DFT results

Q: What does DFT-LDA give for the (001) Pt2Ta surface (I4/mmm) (film thickness 8.4 Å)?
A: The workfunction is 5.63 eV.

Q: What does GGA-PBEsol give for the (100) Cu2CaP2 surface (P4/nmm) (film thickness 6.0 Å)?
A: The workfunction is 4.34 eV.

Q: What does r²SCAN give for the (10-10) SnPtY surface (P-62m) (film thickness 19.3 Å)?
A: The surface energy σ is 1.37 J/m².

Task: estimate the GGA-PBEsol result for Cu substituting for Ga in V2GaC (P63/mmc) (1 in 8).
Answer: energy of substitution 1.02 eV

Task: estimate the r²SCAN result for the (110) HgCu2SiS2Se2 surface (Fmm2) (film thickness 5.6 Å).
Answer: valence band maximum below the vacuum level 5.80 eV

Q: What does GGA-PBEsol give for IrCs2ClBr5 (I4mm)?
A: The C13 is 9.13 GPa, the C33 is 17.08 GPa, the C44 is 7.73 GPa, the largest on-site spin moment is 0.520 Bohr magnetons, the νH is 0.285 and the longitudinal wave velocity of the polycrystalline aggregate is 1.949 km s⁻¹.

Q: What does r2SCAN+D3(BJ) give for the (110) surface of AgAt (F-43m) (7.0 Å film)?
A: The surface energy σ is 0.18 J/m².

Q: What does HISS give for the (11-20) ordered In0.5Al0.5P0.5Sb0.5 surface (P3m1) (film thickness 6.3 Å)?
A: The EA is 4.24 eV.

Task: estimate the GGA-PBEsol result for HfPb6O8 (Fm-3m).
Answer: volume 17.7 Å3/atom

Q: What does HSE give for a neutral missing Pd atom (13-fold site) in ZnPd2Zr3 (P4mm) (vs. pure elements, 24 atoms/cell) (remark: doubtful: it includes the strain energy of another functional's geometry)?
A: The E_form is 2.26 eV.

Task: estimate the HSE12s result for a sheet of Sn2HfSe6 (P-31m) (3 monolayers).
Answer: valence band maximum below the vacuum level 6.78 eV

Task: estimate the HSE result for a neutral missing Mn atom in MnCu3LiSe4 (P-43m) (36-site supercell).
Answer: total spin moment per cell 5.001 Bohr magnetons and largest on-site spin moment 3.830 Bohr magnetons

Task: estimate the r²SCAN result for Au3PtSc4 (Pmmm).
Answer: a 3.367 angstrom, cell length b 4.749 angstrom and lattice constant c 9.481 angstrom

Q: What does HSEsol give for the (110) Ti4CN3 surface (P2/c) (film thickness 7.6 Å)?
A: The calculated E_gap is 0.00 eV.

Q: What does r²SCAN give for In8Cu2Li2As3PS8 (Pm)?
A: The volume is 23.8 Å3/atom.

Task: estimate the AM05 result for Ge at the Al position in NiAs-type aluminum arsenide (P6_3/mmc) (1 out of 24).
Answer: N(E) within ~0.4 eV of EF 0.251 states/eV per atom

Q: What does GGA-PBEsol give for Sb at the Te position in Ga2SeTe2 (Cm) (1 out of 14)?
A: The calculated largest energy gap near the Fermi level is 0.860 eV and the calculated ε(lowest unoccupied) − ε(highest occupied) is 0.000 eV.
When undoped Ga2SeTe2 (defect zincblende, vacancies without long-range order, F-43m) is measured, the band gap is 1.27 eV (optical transmission and reflectance).

Task: estimate the r²SCAN result for CoNiSi2 (Pmc21).
Answer: formation enthalpy -0.47 eV atom⁻¹

Task: estimate the GGA-PBEsol result for Ti8ZnSb2 (C2/m).
Answer: bulk elastic modulus 115 GPa

Q: What does HSE give for Ge at the Sn position in SnZn2AuSr (I4mm) (Ge doping level: 11.1%)?
A: The N(E) within ~0.4 eV of EF is 0.300 states/eV per atom.

Task: estimate the optB88-vdW result for Pb at the Ge position in La4GeAs2 (I-42d) (1 out of 4).
Answer: N(E) within ~0.4 eV of EF 0.820 states/eV per atom

Q: What does HSE06+D3(BJ) give for a neutral S vacancy (site 4 of 6) in TiSn3S6Se2 (P3m1) (36-atom cell, from the pure elements) (remark: doubtful: it includes the strain energy of another functional's geometry)?
A: The E_form is 1.90 eV.

Task: estimate the HSE result for Si at the Ge position in germanium diselenide (I-42d) (1 out of 16).
Answer: energy of substitution -0.58 eV

Q: What does GGA-PBEsol give for Al2Cu8Pt3Co (Pm)?
A: The formation enthalpy is -0.08 eV atom⁻¹.

Q: What does GGA-PBEsol give for a (100) film of VZrSb (≈8-Å-thick layer, indices in the ordered crystal's lattice basis)?
A: The workfunction is 4.22 eV.

Task: estimate the r2SCAN+rVV10 result for a neutral missing As atom in ordered In0.5Ga0.5As0.25Sb0.75 (Amm2) (vs. pure elements, 32 atoms/cell) (remark: doubtful: it includes the strain energy of another functional's geometry).
Answer: E_form 2.72 eV

Task: estimate the PBEsol+SOC result for the (010) Ir5Mn surface (Cmmm) (film thickness 11.4 Å).
Answer: surface energy σ 3.05 J/m²

Task: estimate the HSE result for the (11-20) ordered Cs0.5Rb0.5CdP surface (P-3m1) (film thickness 11.0 Å).
Answer: average distance from each atom to its closest neighbor 2.826 angstrom, slab thickness between the outermost nuclei 10.01 angstrom and minimum interatomic distance 2.393 angstrom

Task: estimate the MEAM (force field) result for the (010) CuAg5 surface (Cm) (film thickness 4.2 Å).
Answer: surface energy σ 0.94 J/m²

Task: estimate the GGA-PBEsol result for Rh7FeMn4Si4 (P-43m).
Answer: density 9.106 g/cm^3, average distance from each atom to its closest neighbor 2.512 angstrom, a 5.868 angstrom, average distance between Fe and its 8 nearest neighbours 2.484 angstrom and average distance between Rh and its 8 nearest neighbours 2.550 angstrom

Task: estimate the AM05 result for a sheet of ScSb5Se6Te3 (remark: doubtful).
Answer: EA 3.81 eV

Task: estimate the WC result for TiNi4 (I4/m) (remark: doubtful: it includes the strain energy of another functional's geometry).
Answer: formation enthalpy -0.32 eV atom⁻¹